DFT results

Compound  Space group  Case  experimental value  Functional  Remark  WF [eV]
Y6AuSe5  C2/m  (010) surface, 18.2 Å film  -  vdW-DF-C09  -  2.71
Ca2Pd3Sb  P63/mmc  (10-10) facet, film thickness 14.5 Å  -  HSE06 hybrid DFT  -  2.84
YNiAu  P21/c  (0 0 1) facet, film thickness 6.8 Å  -  HSE06 hybrid DFT  -  3.76
Sc4RhGa3  -  thin (110)-oriented layer, approximately 9 Å thick, with Sn on the outermost Ga sites  -  N12  -  3.85
NbNiAl2  P4/mmm  (110) surface, 4.0 Å film  -  r2SCAN meta-GGA  -  4.40
SrAl2H2  -  thin (11-20)-oriented layer, approximately 14 Å thick, with F on the outermost H sites  -  r2SCAN meta-GGA  -  3.66
Sr2Bi3  Pnna  (0 0 1) facet, film thickness 9.9 Å  -  r²SCAN+rVV10  -  3.21
PtTa2Se6  C2/m  isolated sheet, 1-layer  -  HISS  doubtful  5.26
MoPt2  Immm  (100) surface, 9.6 Å film  -  HSEsol+SOC  -  4.76
La3InSn3  C2/m  (1 0 0) facet, film thickness 11.4 Å  -  vdW-DF-cx  -  2.81
Ta5Co  Cmmm  (1 0 0) facet, film thickness 9.1 Å  -  r2SCAN meta-GGA  -  4.65
TaPt  P4/mmm  (1 1 0) facet, film thickness 13.8 Å  -  BEEF-vdW  -  4.64
Mn2AlSi  I4/mmm  (1 0 0) facet, film thickness 5.6 Å  -  SOGGA  -  4.54
Y3Au2Zn3  Cmcm  (1 1 0) facet, film thickness 8.1 Å  -  HSE12  -  3.51
Ta2VC2  R-3m  (11-20) facet, film thickness 4.6 Å  -  r²SCAN+SOC  -  3.72
ZrTi2C3  I4/mmm  (1 0 0) facet, film thickness 9.4 Å  -  HSE06 hybrid DFT  -  3.45
Hf5TaC6  C2/m  (0 1 0) facet, film thickness 14.6 Å  -  HSEsol  -  3.32
LaNi9In2  P4/mbm  (1 0 0) facet, film thickness 8.2 Å  -  DFT (PBEsol)  -  4.65
PtCuAl  P-3m1  (11-20) facet, film thickness 4.2 Å  -  HSE06 hybrid DFT  -  4.71
Ba6Pd2Zn  -  (11-20) film, about 8 Å thick (on the ordered crystal's own axes)  -  r2SCAN meta-GGA  -  2.15
Sc2Se  P63/mmc  (10-11) facet, film thickness 8.9 Å  -  HSE06 hybrid DFT  -  3.26
Nb2CuSi2  Immm  (100) surface, 7.3 Å film  -  HSE06 hybrid DFT  -  4.27
Ag3Te  P63/mmc  (0001) surface, 9.5 Å film  -  r²SCAN+SOC  -  4.23
monoclinic 1T'-WTe2  -  isolated sheet, 2 ML  WTe2 (Pmn21): work function = 4.9 eV ((001) face, laser ARPES)  r²SCAN+rVV10  -  4.67